Calculated properties

[PBE0-1/3] Ga2AlAsS3 in Cm: calculated energy gap = 3.1 eV
[r²SCAN+D3(BJ)] Ga4SiGe3O14 in R-3m: calculated energy gap = 1.8 eV
[HSEsol+SOC] ZrNbRuC in P63mc: calculated energy gap = 0.0 eV
[LDA] LiYS2 in I41/amd: calculated energy gap = 1.7 eV
[HSE06] TaZr3C4 in Pm-3m: calculated energy gap = 0.0 eV
[DD-RSH-CAM] As4S5 in P21, on the lattice of P4S5: calculated energy gap = 2.6 eV
[B3LYP] Sn2PbGeSe2Te2 in Pm: calculated energy gap = 0.9 eV
[DSH+SOC] Rb2AgTlI4 in P2/m, constrained to the Rb2KTlI4 lattice: calculated energy gap = 4.7 eV
[LDA] InAl3As4 in I-42m: calculated energy gap = 1.4 eV
[HSE06] Cu2HgSnSTe2Se in Cm (remark: doubtful): calculated energy gap = 0.3 eV
[HSE06] Rb2TiCl6 in P-3m1: calculated energy gap = 3.5 eV
[DD-r²SCANH] SnPbTi2O6 in I4mm: calculated energy gap = 2.6 eV
[PBEsol+SOC] Pd3Zn in Pm-3m: calculated energy gap = 0.0 eV
[DD-PBE0] NbS2Br2 in P-1: calculated energy gap = 2.7 eV
[PBEsol] In3Ga5As8 in P3m1, on the lattice of In3Ga5Sb8: calculated energy gap = 0.0 eV
[LDA] Pd3In in Pm-3m, -1.6% uniaxial deformation along [110]: calculated energy gap = 0.0 eV
[WC] PbTe in P63/mmc, -1.6% uniaxial deformation along [11-20]: calculated energy gap = 0.0 eV; vs lab value: unstrained PbTe (rock salt, Fm-3m): band gap 0.31 eV (300 K)
[HSE06] NiPdO2 in I4122 (remark: doubtful): calculated energy gap = 1.7 eV
[DD-PBE0] Al3AsSb2 in P3m1, under an applied pressure of 0.5 GPa: calculated energy gap = 0.9 eV
[HSE06] Ba2Sr3Pd in Immm, -2.4% equibiaxial strain in (001), other strain components zero: calculated energy gap = 0.0 eV
[EV93] Na2LiTaS4 in P-42m, -2% uniaxial deformation along [100]: calculated energy gap = 3.3 eV
[HSE06] PbO in P63/mmc, on the lattice of BaO: calculated energy gap = 0.4 eV; vs lab value: PbO (P4/nmm): band gap 1.94 eV (an indirect gap, at 300 K, by optical absorption, on a single crystal)
[HSE06] ZrTi2Ag in P4/mmm: calculated energy gap = 0.0 eV
[HSE06] chalcopyrite AgFeSe2 in I-42d: calculated energy gap = 1.7 eV; vs lab value: band gap 0.23 eV (chalcopyrite)